Crystal & Symmetry & System & Functional & Remark & Result & lab value \\
\hline
Li$_2$Ta$_2$SeS$_3$ & P3m1 & - & HSE & - & theoretical min. direct gap 1.832 eV; m$_h$* (harmonic average over directions) 0.543 m_0 & - \\
CdSn$_4$Se$_5$ & I4/mmm & - & HSE12s & doubtful & theoretical min. direct gap 0.572 eV & - \\
β-SnSe & - & uniaxial strain ε = +1% along [001] & r²SCAN+rVV10 & - & theoretical min. direct gap 0.611 eV & unstrained SnSe (orthorhombic (GeS-type, Pnma)): smallest direct gap 1.07 eV (single crystal, 20 K, photoreflectance) \\
Ba$_3$Ti$_2$O$_7$ & Imm2 & -1% equibiaxial strain in (010) & HSE & - & theoretical min. direct gap 3.524 eV & - \\
LiTaO3 & R-3c & - & vdW-DF & - & theoretical min. direct gap 3.424 eV & LiTaO3 (R3c): smallest direct gap 4.9 eV (298 K) \\
Hf3TiO8 & Pm-3m & - & GW (G₀W₀@r²SCAN) & - & theoretical min. direct gap 3.014 eV & - \\
CuAu-ordered In$_{0.5}$Al$_{0.5}$As & P-4m2 & pressurized to 2 GPa & GLLB-SC & - & theoretical min. direct gap 1.693 eV & - \\
MoS$_3$ & Pnma & +1.2% equibiaxial strain in (001) & B3LYP & - & theoretical min. direct gap 2.372 eV & - \\